Calculated properties

At the LAK level, TaSi in Cmmm, #65 shows a mean atomic volume of 15.9 Å³ per atom.
At the TPSS level, TiNbCrN<sub>3</sub> in Imm2, #44 shows a mean atomic volume of 9.9 Å³ per atom.
According to r2SCAN+rVV10, Al<sub>3</sub>InGaN<sub>5</sub> in R3m, #160 has a mean atomic volume of 9.3 Å³ per atom.
According to rigid-ion Morse (force field), ZnZrO<sub>3</sub> in R3c, #161 has a mean atomic volume of 11.5 Å³ per atom.
According to MACE-MPA-0 (machine-learned potential), PrPdInO<sub>4</sub> in I4mm, #107 has a mean atomic volume of 13.6 Å³ per atom.
According to DFT-r2SCAN, zinc-blende SiC (under uniaxial strain of +1% in the [001] direction) has a mean atomic volume of 10.4 Å³ per atom. Measurements on unstrained SiC (F-43m) find a volume of 10.35 Å³/atom (diffraction).
At the r2SCAN+rVV10 level, Sb2Te3 in R-3m (at 3 GPa) shows a mean atomic volume of 30.6 Å³ per atom. As measured, Sb2Te3 (R-3m) at ambient pressure has a volume of 31.97 Å³/atom (302 K, diffraction).
According to PET-OMat-S (machine-learned potential), Pt<sub>4</sub>B<sub>3</sub> in C2/c, #15 has a mean atomic volume of 12.3 Å³ per atom.